First-principles data

When monoclinic LiBC8 (No. 12) is calculated with r2SCAN, the bulk modulus B_0 is 133 GPa.

When trigonal Li7Pt2Ag9Sn6 (No. 156) is calculated with r2SCAN, the bulk modulus B_0 is 72 GPa.

When trigonal Rb4Hf5O12 (No. 147) is calculated with r2SCAN+rVV10, the bulk modulus B_0 is 92 GPa.

When tetragonal AcTh2NbO8 (No. 121) is calculated with r2SCAN, the bulk modulus B_0 is 120 GPa.

As measured, MgCr2O4 (Fd-3m) has a bulk modulus of 189 GPa (spinel). We ran r2SCAN on spinel MgCr2O4 and found that its bulk modulus B_0 is 188 GPa.

We ran r2SCAN on orthorhombic MnIrSi (No. 62) and found that its bulk modulus B_0 is 181 GPa.

When triclinic Li7Cu(SO4)4·4H2O (No. 1) is calculated with r2SCAN, the bulk modulus B_0 is 29 GPa.

When rhombohedral CaPb(BO3)2 (No. 148) is calculated with r2SCAN, the bulk modulus B_0 is 115 GPa.

When monoclinic BaHg2S3 (No. 5) is calculated with r2SCAN+rVV10, the bulk modulus B_0 is 21 GPa.

When orthorhombic NdCuO3 (No. 62) is calculated with r2SCAN+U, the bulk modulus B_0 is 119 GPa.

When Na3Ni2SbO6 (C2/m) is calculated with r2SCAN+U, the bulk modulus B_0 is 119 GPa.

We ran r2SCAN on Li3Mg2TaO6 (C2/m) and found that its bulk modulus B_0 is 116 GPa.

We ran r2SCAN on V6MoTc2 (P-3m1) and found that its bulk modulus B_0 is 237 GPa.

We ran r2SCAN on tetragonal YNiSi (No. 109) and found that its bulk modulus B_0 is 117 GPa.

When monoclinic Mg2FeTa2O8 (No. 15) is calculated with r2SCAN+U, the bulk modulus B_0 is 146 GPa.

When monoclinic AgUVO6 (No. 14) is calculated with r2SCAN, the bulk modulus B_0 is 44 GPa.